First-principles data

With DFT (r2SCAN), we obtain for alpha-BiB3O6 a V/N of 11 Å^3/atom. In experiments on it, the volume is 11.13 Å³/atom (diffraction).
With N12, we obtain for MgTa2O6 (C2/m) (remark: doubtful) a conduction-band effective mass of 1.76 m₀.
With DFT (PBEsol), we obtain for La4Pt4Bi3Sb (Imm2) a V/N of 25 Å^3/atom.
Calculations on AgTi2As3 (P-4m2) with hybrid DFT (HSE06) (remark: without LO-TO splitting) yield a maximum zone-center phonon frequency (no LO-TO splitting) of 264 cm-1.
Calculations on InMnGaF6 (P312) (-3% biaxial strain in the (0001) plane) with PBEsol0 yield a V/N of 16 Å^3/atom.
With DFT-LDA, we obtain for Zr4Ti4Si3Ge (I4mm) (remark: doubtful: it includes the strain energy of another functional's geometry) an E_f of -0.8 eV atom⁻¹.
Calculations on CdLaAg2 (R-3m) with hybrid DFT (HSE06) yield a V/N of 24 Å^3/atom.
With DFT (r2SCAN), we obtain for C11b Ti2Pd a V/N of 16 Å^3/atom. When Ti2Pd (I4/mmm) is measured, the volume is 16.00 Å³/atom (diffraction).